DFT results

LDA gives Hf2Ge (hafnium germanide) (I4/mcm, no. 140) (uniaxial strain ∥ [110]: -1%) a computed band gap of 0.00 eV. As measured, unstrained Hf2Ge (I4/mcm) has a band gap of 0 eV (metallic, no gap).
AM05 predicts that BaSrSn2N4 (barium strontium tin nitride) (I-4, no. 82) has a computed band gap of 1.27 eV.
LDA predicts that TiCoAgCu intermetallic (P4mm, no. 99) has a computed band gap of 0.00 eV.
r2SCAN+D3(BJ) gives NSe2O (P-1) a computed band gap of 1.06 eV.
mBJ predicts that Ca2Se3 (I41md) has a computed band gap of 0.62 eV.
rev-vdW-DF2 predicts that Ga2Se2Te (C2/m, no. 12) has a computed band gap of 0.00 eV.
r2SCAN gives Ti2CN (Pmmn, no. 59) a computed band gap of 0.00 eV.
HSE06 predicts that MgCd2S3 (magnesium cadmium sulfide) (Cmc2_1, no. 36) has a computed band gap of 2.97 eV.